First-principles data

Q: What does r²SCANh give for tetragonal O4Ra2Sn [I4/mmm]?
A: The calculated smallest direct gap is 4.24 eV, the mass per unit volume is 8.71 g/cm³ and the formation energy with respect to competing phases is -39 meV per atom.

Task: estimate the HSE06 result for orthorhombic AuBiRb2 [Cmcm].
Answer: calculated smallest direct gap 1.30 eV, mass per unit volume 5.93 g/cm³ and formation energy with respect to competing phases -61 meV per atom

Q: What does HSE06 give for corundum-type chromia?
A: The calculated smallest direct gap is 4.56 eV.
In the lab, Cr2O3 (corundum, R-3c) shows a smallest direct gap of 3.2 eV (film, 300 K, UV-Vis-IR absorption).

Q: What does HSE06 give for BaAgBS3 [P-6]?
A: The calculated smallest direct gap is 3.52 eV.

Task: estimate the r2SCAN result for akimotoite (MgSiO3) [R-3].
Answer: calculated smallest direct gap 7.21 eV
Experiment gives MgSiO3 (enstatite, Pbca) a band gap of 8.8 eV (300 K, normal-incidence specular reflectance).

Q: What does HSE06 give for orthorhombic Ag3S4Ta [Pmn21]?
A: The calculated smallest direct gap is 2.63 eV.

Q: What does HSE06 give for rhombohedral KS2Sm [R-3m] (remark: 4f levels left out)?
A: The calculated smallest direct gap is 3.67 eV.

Q: What does PBE0 give for orthorhombic F10Pb3Zr [Cmcm]?
A: The calculated smallest direct gap is 7.03 eV, the calculated band gap in the presence of spin-orbit coupling is 6.48 eV, the mass per unit volume is 7.29 g/cm³ and the formation energy with respect to competing phases is 3 meV per atom.